DFT results

Stillinger-Weber (force field) run on HgTe in P6422 finished: volume = 31.3 Å³/atom; vs experiment: HgTe (F-43m): volume 34.01 Å³/atom (diffraction)
r²SCAN run on La4CuO7 in C2/m, -0.8% uniaxial strain along [100] finished: volume = 15.1 Å³/atom
HSE06+D3 run on C4H9PO4Se in Pc finished: volume = 11.3 Å³/atom
r²SCAN run on LiSr2AuO4 in P4/mmm, ε_biax = +1% in the (001) plane finished: volume = 14.2 Å³/atom